Benchmark for KH (Fm-3m)

Lattice constant a. Calculations give 5.604 Å with GGA-PBEsol, 5.658 Å with vdW-DF-cx, 5.6 Å with optB88-vdW, 5.824 Å with revPBE, 5.602 Å with r2SCAN+D3, 5.673 Å with PBE0, 5.672 Å with HSE06, 5.47 Å with LDA, 5.648 Å with r2SCAN0, 5.664 Å with revTPSS, 5.654 Å with r²SCAN, 5.628 Å with rev-vdW-DF2, 5.756 Å with BEEF-vdW and 5.695 Å with GGA-PBE. Measurements give 5.708 Å (fcc), 5.7 Å (B1) and 5.704 Å (NaCl type).

Volume. Calculations give 21.77 Å³/atom with PBE+D3, 21.98 Å³/atom with r2SCAN+D3, 22 Å³/atom with GGA-PBEsol, 22.29 Å³/atom with MS2, 22.03 Å³/atom with PET-OMAD-S (machine-learned potential), 22.82 Å³/atom with PBE0, 22.26 Å³/atom with r2SCAN+D4, 22.81 Å³/atom with HSE06, 20.45 Å³/atom with LDA, 25.02 Å³/atom with RPBE, 22 Å³/atom with HSEsol, 21.81 Å³/atom with rVV10, 22.64 Å³/atom with MACE-MPA-0 (a learned potential that was trained on PBE), at its own relaxed structure and not DFT's and 23.18 Å³/atom with PET-OMat (a learned potential that was trained on PBE), at its own relaxed structure and not DFT's. In the lab it is 23.15 Å³/atom (diffraction).

Cohesive energy. Calculations give 1.88 eV/atom with r²SCAN, 1.89 eV/atom with AFQMC on cohesion (with the RPA's size correction), 1.88 eV/atom with AFQMC, on the r2SCAN structure, 1.92 eV/atom with diffusion Monte Carlo on cohesion (with LDA's fixed nodes), 1.77 eV/atom with GGA-PBE, 1.94 eV/atom with r2SCAN+rVV10 and 1.91 eV/atom with diffusion Monte Carlo, on the r2SCAN structure. Measurements give 88 kcal/mol, or 1.91 eV per atom (atomization energy per formula unit) and 1.89 eV per atom.